Simulation summary

Formula, Symmetry, Theory, Calculated energy gap [eV], measured
alpha-CdSO4, -, hybrid DFT (HSE06), 5.26, -
C2Cl4F2, P2_1/c, hybrid DFT (HSE06), 6.65, -
Tl8S3I2, C2/m, hybrid DFT (HSE06), 1.39, -
TiGa4O8, C2/m, hybrid DFT (HSE06), 4.31, -
delafossite AlAgO2, R-3m, hybrid DFT (HSE06), 2.81, "band gap = 3.2 eV (3-layer polytype, powder, diffuse reflectance)"
Zn2Al2S5, P21, GW (G0W0 from HSE06), 5.06, -
chalcopyrite-type BeSiP2, -, DFT (r2SCAN), 1.47, -
VSr3O6, Cm, hybrid DFT (HSE06), 2.51, -